Task: estimate the LDA result for PTa in I41md.
Answer: average volume per atom 15.2 Å³ per atom

Q: What does rev-vdW-DF2 give for SnTe2 in P-6m2?
A: The average volume per atom is 31.4 Å³ per atom.

Q: What does PBEsol give for Mg2GeO4 in Fd-3m (at 2.5 GPa)?
A: The average volume per atom is 10.0 Å³ per atom.
Measurements on Mg2GeO4 (Fd-3m) at ambient pressure find a volume of 10.01 Å³/atom (diffraction).

Task: estimate the r2SCAN+D3(BJ) result for GeSbTe2Zr2 in P-4m2.
Answer: average volume per atom 23.0 Å³ per atom